According to PBEsol on HSE06 bands with spin–orbit coupling, Ba2AuAs (R-3m) has an isotropically averaged electron mobility μ_e at 300 K of 140.2 cm2/V·s, a mobility of electrons within the basal plane at T = 300 K of 128.5 cm2/V·s and an electron mobility along the c axis at 300 K of 163.5 cm2/V·s. At the PBEsol on HSE06 bands with spin–orbit coupling level, Si2CGe (I-42d) shows an isotropically averaged electron mobility μ_e at 300 K of 1942 cm2/V·s, a mobility of electrons within the basal plane at T = 300 K of 2736 cm2/V·s, an electron mobility along the c axis at 300 K of 355.6 cm2/V·s, a directionally averaged hole mobility at 300 K of 70.08 cm2/V·s, a hole mobility perpendicular to the c axis at 300 K of 69.89 cm2/V·s and a μ_h (∥ c, 300 K) of 70.46 cm2/V·s. According to PBEsol on HSE06 bands with spin–orbit coupling, GaS (gallium(II) sulfide) (Pnnm) has an isotropically averaged electron mobility μ_e at 300 K of 37.79 cm2/V·s and a directionally averaged hole mobility at 300 K of 69.62 cm2/V·s. In the lab, GaS (P63/mmc) shows an electron mobility of 12 cm²/(V s) (Hall mobility) and a hole mobility of 80 cm²/(V s) (295 K). At the PBEsol on HSE06 bands with spin–orbit coupling level, ordered Mg0.75Cd0.25S (Cmmm) shows an isotropically averaged electron mobility μ_e at 300 K of 148.4 cm2/V·s. At the PBEsol on HSE06 bands with spin–orbit coupling level, ordered YSc0.5In0.5N2 (I4/mmm) (at a pressure of 3 GPa) shows an isotropically averaged electron mobility μ_e at 300 K of 513.1 cm2/V·s, a mobility of electrons within the basal plane at T = 300 K of 427.8 cm2/V·s, an electron mobility along the c axis at 300 K of 683.6 cm2/V·s, a directionally averaged hole mobility at 300 K of 91.78 cm2/V·s, a hole mobility perpendicular to the c axis at 300 K of 128.1 cm2/V·s and a μ_h (∥ c, 300 K) of 19.14 cm2/V·s. According to PBEsol on HSE06 bands with spin–orbit coupling, Ga2InP3 (I-4m2) ((001) in-plane biaxial strain of -1.5%) has an isotropically averaged electron mobility μ_e at 300 K of 296.1 cm2/V·s, a mean electron mobility in the plane of strain at 300 K of 247.8 cm2/V·s, an electron mobility perpendicular to the strained plane at 300 K of 392.7 cm2/V·s, a directionally averaged hole mobility at 300 K of 351.6 cm2/V·s, an average hole mobility in the strained plane at 300 K of 365.5 cm2/V·s and a μ_h,⊥ (⊥ to strained plane, T = 300 K) of 323.8 cm2/V·s. According to PBEsol on HSE06 bands with spin–orbit coupling, RhLiSe2 (P-3m1) has an isotropically averaged electron mobility μ_e at 300 K of 84.72 cm2/V·s, a mobility of electrons within the basal plane at T = 300 K of 91.64 cm2/V·s, an electron mobility along the c axis at 300 K of 70.87 cm2/V·s, a directionally averaged hole mobility at 300 K of 56.65 cm2/V·s, a hole mobility perpendicular to the c axis at 300 K of 55.25 cm2/V·s and a μ_h (∥ c, 300 K) of 59.45 cm2/V·s. According to PBEsol on HSE06 bands with spin–orbit coupling, B2PSb (R3m) ((11-20) in-plane biaxial strain of +4.5%) has an isotropically averaged electron mobility μ_e at 300 K of 546.6 cm2/V·s, a mean electron mobility in the plane of strain at 300 K of 601.4 cm2/V·s and an electron mobility perpendicular to the strained plane at 300 K of 437.1 cm2/V·s. According to PBEsol on HSE06 bands with spin–orbit coupling, ordered Ga0.5Al0.5Se0.5S0.5 (P3m1) ((0001) in-plane biaxial strain of -1%) has an isotropically averaged electron mobility μ_e at 300 K of 57.49 cm2/V·s, a mean electron mobility in the plane of strain at 300 K of 55.79 cm2/V·s, an electron mobility perpendicular to the strained plane at 300 K of 60.89 cm2/V·s, a directionally averaged hole mobility at 300 K of 46.27 cm2/V·s, an average hole mobility in the strained plane at 300 K of 11.72 cm2/V·s and a μ_h,⊥ (⊥ to strained plane, T = 300 K) of 115.4 cm2/V·s. According to PBEsol on HSE06 bands with spin–orbit coupling, SrCaNH (R3m) has an isotropically averaged electron mobility μ_e at 300 K of 71.47 cm2/V·s, a mobility of electrons within the basal plane at T = 300 K of 73.93 cm2/V·s and an electron mobility along the c axis at 300 K of 66.56 cm2/V·s. At the PBEsol on HSE06 bands with spin–orbit coupling level, ordered Sn0.25Si0.75 (Pmmn) (-4.5% uniaxial strain parallel to [010]) (remark: doubtful) shows an isotropically averaged electron mobility μ_e at 300 K of 423.4 cm2/V·s, a μ_n (∥ stress, 300 K) of 271.2 cm2/V·s, an average electron mobility perpendicular to the stress at 300 K of 499.5 cm2/V·s, a directionally averaged hole mobility at 300 K of 2167 cm2/V·s, a longitudinal hole mobility μ_h (along the stress, T = 300 K) of 3939 cm2/V·s and a mean transverse hole mobility μ_h (⊥ loading axis, T = 300 K) of 1282 cm2/V·s. According to PBEsol on HSE06 bands with spin–orbit coupling, NaInO2 (R3m) has an isotropically averaged electron mobility μ_e at 300 K of 141.1 cm2/V·s, a mobility of electrons within the basal plane at T = 300 K of 149.2 cm2/V·s and an electron mobility along the c axis at 300 K of 124.8 cm2/V·s.